PbAs2O6 [P-31m] | DFT-PBEsol (remark: without LO-TO splitting) | highest-frequency Γ mode without LO–TO splitting: 713 1/cm
L21 HfCo2Ga | DFT-HSE06 (remark: doubtful) | frequency of the lowest Γ-point optical mode (negative values denote imaginary frequencies): 165.5 1/cm
ordered Zr0.5Ti0.5Te2Br2 [C2] | rev-vdW-DF2 | volume: 30 Å3/atom
In2ZrF6 [P-3m1] | r²SCANh | calculated Eg (direct): 4.537 eV
InB4P5 [Imm2] | r²SCAN+SOC | calculated energy band gap: 0.0 eV
Ti3W [Pm-3n] | HSEsol+SOC | volume: 16 Å3/atom
BaPt3Si2 [P6/mmm] | DFT-r2SCAN | ρ0λ along c: 8.437 10⁻¹⁶ Ω m²
D019 WCo3, -3% strain along the [0001] axis, no transverse cell relaxation | DFT-r2SCAN | frequency of the lowest Γ-point optical mode (negative values denote imaginary frequencies): 107.2 1/cm
Ge4C [R3m] | DFT-r2SCAN (remark: without LO-TO splitting) | highest-frequency Γ mode without LO–TO splitting: 634 1/cm
GdSnO [P4/nmm] | DFT-r2SCAN | magnetization M: 2.3 μ_B/atom
Ca2CdO3 [P-3m1] | QSGW | calculated energy band gap: 5.2 eV
Ti4Bi2Sb5As [Amm2], +2.4% biaxial strain in the (010) plane | MS0 | density of states within about 0.4 eV of the Fermi energy: 0.448 states/eV per atom
SbAsO4 [I41/a] | DFT (LDA) | volume: 12 Å3/atom; vs expt.: SbAsO4 (P21/m): volume = 14.65 Å³/atom (diffraction)
PdSn [P63/mmc] | SOGGA | volume: 20 Å3/atom; vs expt.: PdSn (Pnma): volume = 18.74 Å³/atom (diffraction)
Ta4WC2N3 [P3m1] | DFT-PBEsol | bulk elastic modulus: 355 GPa
YAlO3 [Imma] | r²SCAN+D3(BJ) | frequency of the lowest Γ-point optical mode (negative values denote imaginary frequencies): 102.1 1/cm | average high-frequency dielectric constant: 3.937 | static refractive index n(0) averaged over directions: 1.984; vs expt.: YAlO3 (orthorhombic distorted perovskite (Pbnm), Pnma): electronic permittivity = 3.677 (single crystal, along a, 300 K, spectroscopic ellipsometry); YAlO3 (orthorhombic, Pnma): refractive index = 1.938 (single crystal, at 589 nm, birefringent)
ordered HgSn0.5Si0.5As2 [I-4], +2% (001) biaxial strain | DFT-r2SCAN (remark: without LO-TO splitting) | highest-frequency Γ mode without LO–TO splitting: 357 1/cm
Ba3TiZr2O9 [P-3m1] | DFT-PBEsol | frequency of the lowest Γ-point optical mode (negative values denote imaginary frequencies): 82.43 1/cm | average high-frequency dielectric constant: 5.414 | average κL at 300 K: 4.942 W/m·K | lattice thermal conductivity κ⊥ (normal to c) at 300 K: 4.907 W/m·K | c-axis component of the lattice thermal conductivity tensor at 300 K: 5.013 W/m·K | average κL at 300 K (isotopically pure): 4.961 W/m·K
AgHg2GaS4 [I-42m] | DFT-r2SCAN | calculated Eg (direct): 0.534 eV
Ta3W2 [I4/mmm] | r²SCAN-L | E_f: -0.1 eV atom⁻¹
ordered MgSiP1.5Sb0.5 [C2], using the Mg2Si2P3As cell parameters | DFT-PBEsol | frequency of the lowest Γ-point optical mode (negative values denote imaginary frequencies): 69.54 1/cm
SrTiN2 [R-3m] | DFT (LDA) | bulk elastic modulus: 186 GPa
Cs2SbF5 [Cmcm] | DFT-PBEsol | low-frequency dielectric constant: 8
MnIr2 [Cmmm], under uniaxial strain of +3.6% in the [010] direction | DFT-r2SCAN (remark: doubtful: two programs disagree under PBEsol) | strain averaged over the two transverse directions: -0.982 %